Computed values

At the PBEsol level, Ra2ZrSnO6 in Fm-3m (+2% biaxial strain in the (001) plane, other dimensions held) (remark: without LO-TO splitting) shows a highest Γ-point phonon frequency of 687 1/cm.
At the DD-PBE0 level, RbPN2 in Fd-3m, no. 227 shows a calculated band-gap energy of 5.0 eV.
According to PBEsol, SrCa2Se3 in P-3m1, no. 164 has a c13 of 33.07 GPa, a c33 of 83.39 GPa, a c44 of 40.40 GPa, a Poisson's ratio (Hill) of 0.232, a v_L (polycrystal) of 4.714 km s⁻¹ and a transverse acoustic velocity v_T in polycrystalline form of 2.784 km s⁻¹.
According to r2SCAN, Ta2Mn in I4/mmm has a density of states within about 0.2 eV of the Fermi energy of 0.343 states/eV per atom and a mean magnitude of the group velocity on the Fermi surface of 6.611 10⁵ m/s.
At the HISS level, HfTi2V6Mn3 in Immm shows a density of states within about 0.4 eV of the Fermi energy of 0.592 states/eV per atom.
At the PBEsol level, AgLa in Pm-3m, no. 221 (in the unit cell of MgLa) shows a calculated band-gap energy of 0.0 eV. Measurements on unstrained AgLa (Pm-3m) find a band gap of 0 eV (a metal, no gap).
According to Stillinger-Weber (force field), Cd2HgSe3 in Cc (+1.5% biaxial strain in the (001) plane) has an energy relative to the unstrained structure of 3.991 meV/atom and a mean in-plane normal stress in the tension-positive convention of 1.508 GPa.
According to PET-MAD-S 1.6 (machine-learned potential), PbSn2ZnTe4 in C2/m, no. 12 has a mean atomic volume of 31 Å³ per atom.
At the r2SCAN level, TaNb2 in Cmmm, no. 65 shows a density of states within about 0.2 eV of the Fermi energy of 1.401 states/eV per atom, a ħω_p (directional average) of 7.933 eV and a bulk resistivity × MFP, directional mean of 4.722 10⁻¹⁶ Ω m².
According to MACE-MPA-0 (machine-learned potential), La4Y2O9 in P-3m1, no. 164 has a lowest zone-centre optic mode frequency (negative when imaginary) of 48.25 1/cm.
According to optB88-vdW, MgIrP in P-6m2, no. 187 has a lowest zone-centre optic mode frequency (negative when imaginary) of 160.6 1/cm.
According to HSE06, PtSi4C4Sn in P3m1, no. 156 has a mean atomic volume of 13 Å³ per atom.